DFT results

According to rVV10, triclinic C<sub>12</sub>H<sub>14</sub>Cl<sub>4</sub>N<sub>4</sub>O<sub>2</sub>Pt (space group #2) has a volume of 11.0 Å³ per atom. Experiment gives it a volume of 11.39 Å³/atom (173 K, diffraction).